We ran r2SCAN meta-GGA on tetragonal TiAlAgSe₄ [I4̄, tetragonal] and found that its mean atomic volume is 26.5 Å3/atom.
When orthorhombic PtRhMo₂ [Cmmm, orthorhombic] is calculated with MACE-MPA-0 (machine-learned potential), the mean atomic volume is 15.1 Å3/atom.
We ran rVV10 on rhombohedral Fe₃S₄ (iron(II,III) sulfide) [R3̄m, rhombohedral] and found that its mean atomic volume is 15.2 Å3/atom. In experiments on it, the volume is 17.13 Å³/atom (diffraction).
We ran CHGNet 0.3.0 (machine-learned potential) on monoclinic Al₈Ga₂P₄Sb₅As [C2, monoclinic] (+1% (001) biaxial strain) and found that its mean atomic volume is 25.1 Å3/atom.
When monoclinic AlGa₂P₃ [Cm, monoclinic] (+1% (010) biaxial strain) is calculated with DFT (PBEsol), the mean atomic volume is 20.5 Å3/atom.
We ran rev-vdW-DF2 on monoclinic TiSnZr₂Te₈ [C2/m, monoclinic] (+3% (001) biaxial strain) and found that its mean atomic volume is 32.1 Å3/atom.
When InAl5P2As4 [P3m1] (-1.5% biaxial strain in the (0001) plane) is calculated with GFN1-xTB (tight binding), the mean atomic volume is 21.9 Å3/atom.
When orthorhombic IrCoNb₂ [Pmn2₁, orthorhombic] (-1.5% (010) biaxial strain) is calculated with r2SCAN meta-GGA, the mean atomic volume is 15.4 Å3/atom.
When monoclinic In₂Te₅ (diindium pentatelluride) [C2/m, monoclinic] is calculated with r2SCAN meta-GGA (remark: doubtful: it relaxed to a cell whose proportions differ from the given one's by over 8%), the mean atomic volume is 33.6 Å3/atom. In the lab, In2Te5 (C2/c) shows a volume of 35.19 Å³/atom (diffraction).
When trigonal Pd₂PTe₃ [P3̄m1, trigonal] is calculated with r2SCAN meta-GGA, the mean atomic volume is 23.3 Å3/atom.
We ran rev-vdW-DF2 on orthorhombic ZnSn₂MgO₄ [Imm2, orthorhombic] and found that its mean atomic volume is 17.1 Å3/atom.
When tetragonal ZrAlAgSe₄ [I4̄, tetragonal] is calculated with PET-OMAD-S (machine-learned potential), the mean atomic volume is 26.8 Å3/atom.
We ran r2SCAN meta-GGA on MnRuRhGe [F-43m] (-3% biaxial strain in the (001) plane) and found that its mean atomic volume is 13.3 Å3/atom.
We ran HSE06 hybrid DFT on hexagonal LiInO₂ [P6₃/mmc, hexagonal] and found that its mean atomic volume is 13.4 Å3/atom.
When L12 Cu₃Pd is calculated with OFR2, the mean atomic volume is 12.2 Å3/atom. Experimentally, it has a volume of 12.56 Å³/atom (diffraction).
When tetragonal ordered InP₀.₅Sb₀.₅ [P4̄m2, tetragonal] (under an applied pressure of 4.5 GPa) is calculated with DFT (PBEsol), the mean atomic volume is 22.2 Å3/atom.
We ran DFT (PBEsol) on chalcopyrite cadmium germanium arsenide (under an applied pressure of 2 GPa) and found that its mean atomic volume is 24.3 Å3/atom.
We ran BEEF-vdW on SrHg2InBi [C2/m] (-1% biaxial strain in the (010) plane) and found that its mean atomic volume is 31.9 Å3/atom.
When monoclinic Nb₂PdS₆ [C2/m, monoclinic] is calculated with rVV10, the mean atomic volume is 20.0 Å3/atom.
When tetragonal Pt₈Ta [I4/mmm, tetragonal] is calculated with EAM (force field), the mean atomic volume is 15.4 Å3/atom.
We ran optB88-vdW on cubic CdPtVLi [F4̄3m, cubic] and found that its mean atomic volume is 15.4 Å3/atom.
When Sr3RhC3P2N [Pm] is calculated with SevenNet-l3i5 (machine-learned potential), the mean atomic volume is 23.0 Å3/atom.
When Cd5ZnS2Te4 [Cm] is calculated with DFT (PBEsol), the mean atomic volume is 29.7 Å3/atom.
When tetragonal Pd₈Ta [I4/mmm, tetragonal] is calculated with DFT (PBEsol), the mean atomic volume is 14.7 Å3/atom.
When monoclinic Al₂Ga₄AsSb₅ [C2, monoclinic] (-0.5% (001) biaxial strain) is calculated with r2SCAN meta-GGA, the mean atomic volume is 27.8 Å3/atom.
We ran HSE06 hybrid DFT on CsCuF6 [R-3] (+0.5% biaxial strain in the (10-10) plane) and found that its mean atomic volume is 18.1 Å3/atom.
We ran SevenNet-0 (machine-learned potential) on rhombohedral FeV₃Nb₂ [R3̄m, rhombohedral] (-0.8% (0001) biaxial strain) and found that its mean atomic volume is 14.5 Å3/atom.
When cubic AgCs₂SbF₆ [Fm3̄m, cubic] is calculated with PET-OMAD-S (machine-learned potential), the mean atomic volume is 19.6 Å3/atom.
We ran r2SCAN meta-GGA on orthorhombic NiGe₂ (nickel digermanide) [Cmce, orthorhombic] (+1% (010) biaxial strain) and found that its mean atomic volume is 15.0 Å3/atom.
We ran rev-vdW-DF2 on monoclinic C₃ClN [P2₁/m, monoclinic] (under an applied pressure of 3 GPa) and found that its mean atomic volume is 14.4 Å3/atom.
When scheelite-type yttrium orthovanadate (+2.4% (100) biaxial strain) is calculated with PET-OMat-S (machine-learned potential), the mean atomic volume is 12.5 Å3/atom. Experimentally, unstrained YVO4 (I41/amd) has a volume of 13.28 Å³/atom (diffraction).
We ran r2SCAN meta-GGA on hexagonal-diamond germanium and found that its mean atomic volume is 22.8 Å3/atom. Measurements on Ge (Fd-3m) find a volume of 22.63 Å³/atom (298 K, diffraction).